Computed values

Task: estimate the HSE06 result for cubic RbCaH3 (space group No. 221) (+0.8% biaxial strain in the (001) plane).
Answer: volume 18.8 A^3/atom
Experiment gives unstrained RbCaH3 (Pm-3m) a volume of 18.80 Å³/atom (diffraction).

Q: What does GGA-PBEsol give for monoclinic CsKLiSb (space group No. 11)?
A: The electron effective mass m* is 0.18 mₑ.